Simulation summary

crystal & space group & case & functional & volume [Å³ per atom] & expt. \\
\hline
monoclinic MnCoPd$_{2}$Ni$_{2}$ & No. 10 & uniaxial strain ∥ [010]: -0.75% & DFT (PBEsol) & 12.2 & - \\
orthorhombic K$_{2}$TeI$_{2}$Br$_{2}$ & No. 69 & - & r2SCAN meta-GGA & 39.5 & - \\
monoclinic C$_{10}$H$_{4}$N$_{4}$S$_{4}$ & No. 14 & at p = 2 GPa & HSE06+D3 & 11.8 & C10H4N4S4 (P21/c) at ambient pressure: volume = 13.06 Å³/atom (291 K, diffraction) \\
ZnPo & P63mc & - & DFT-LDA & 30.2 & ZnPo (F-43m): volume = 31.39 Å³/atom (diffraction) \\
tetragonal Ta$_{6}$Mo & No. 139 & - & EAM (force field) & 17.6 & - \\
tetragonal Mo$_{2}$Co$_{5}$NiAl$_{4}$ & No. 139 & - & r2SCAN meta-GGA & 11.8 & - \\
NbPdSi & Imma & - & MACE-MPA-0 (machine-learned potential) & 15.0 & - \\
tetragonal Sc$_{5}$Pt$_{4}$Li & No. 123 & - & DFT (PBEsol) & 17.8 & - \\
monoclinic AgZnPS$_{2}$O$_{2}$ & No. 5 & - & r2SCAN meta-GGA & 17.8 & - \\
cubic perovskite SrNbO$_{3}$ & - & under biaxial strain of +1.6% in the (111) plane & CHGNet 0.3.0 (machine-learned potential) & 13.8 & unstrained SrNbO3 (Pnma): volume = 13.07 Å³/atom (diffraction) \\
trigonal Fe$_{2}$Ga & No. 164 & - & DFT (PBEsol) & 11.9 & - \\
rhombohedral In$_{4}$Al$_{3}$P$_{4}$Sb$_{3}$ & No. 160 & - & r2SCAN meta-GGA & 27.2 & - \\
tetragonal Ti$_{2}$MoPt & No. 123 & - & DFT-LDA & 14.9 & - \\
triclinic C$_{14}$H$_{18}$Br$_{2}$At$_{2}$N$_{2}$ & No. 2 & at p = 3 GPa & PET-MAD-S 1.6 (machine-learned potential) & 10.5 & - \\
C10H6S2 & P-1 & - & r2SCAN+D3(BJ) & 11.1 & volume = 11.80 Å³/atom (298 K, diffraction) \\
rhombohedral Cd$_{3}$Be$_{2}$Se$_{4}$Te & No. 160 & - & PET-OMAD-S+D3(BJ) (machine-learned potential) & 23.6 & - \\
CaPdPtGe2 & I-4m2 & - & AM05 & 18.4 & - \\
Pb3Si3N8 & P-6 & - & HSE06 hybrid DFT & 13.7 & - \\
tetragonal TiIr$_{4}$Ge$_{3}$ & No. 139 & - & DFT (PBEsol) & 14.5 & - \\
trigonal InGa$_{7}$Te$_{2}$Se$_{6}$ & No. 156 & under biaxial strain of +1.6% in the (0001) plane & HSE06+D3 & 27.9 & - \\
NbV3CN3 & P3m1 & - & DFT (PBEsol) & 9.2 & - \\
Ba2ZrS2Te2 & I4/mmm & -1.5% uniaxial strain along [001] & DFT (PBEsol) & 30.1 & - \\
chalcopyrite-type CuPN$_{2}$ & - & - & DFT (PBEsol) & 9.5 & - \\
tetragonal BiOI & - & - & r2SCAN+D3(BJ) & 24.6 & volume = 24.34 Å³/atom (295 K, diffraction) \\
trigonal Co$_{2}$IrSi$_{2}$ & No. 156 & - & PET-OMat-S (machine-learned potential) & 13.6 & - \\
monoclinic Na$_{2}$Li$_{2}$ZrS$_{2}$O$_{2}$ & No. 12 & - & r2SCAN meta-GGA & 14.9 & - \\
triclinic C$_{52}$H$_{46}$S$_{4}$ & No. 2 & - & HSE06+D3 & 10.6 & - \\
cubic RbKZnS & No. 216 & - & DFT (PBEsol) & 29.2 & - \\
orthorhombic Ti$_{3}$TaC$_{3}$ & No. 63 & under biaxial strain of -0.8% in the (010) plane & GFN1-xTB (tight binding) & 10.3 & - \\
rhombohedral perovskite LaCrO3 & - & -1.5% equibiaxial strain in (10-10) & DFT (PBEsol) & 11.2 & unstrained LaCrO3 (R-3c): volume = 11.79 Å³/atom (diffraction) \\
tetragonal K$_{2}$PtI$_{6}$ & No. 128 & - & DFT-LDA & 33.1 & volume = 37.90 Å³/atom (diffraction) \\
orthorhombic CuCoSnSe$_{4}$ & No. 74 & under biaxial strain of +1% in the (001) plane & PET-OMAD-S (machine-learned potential) & 20.5 & - \\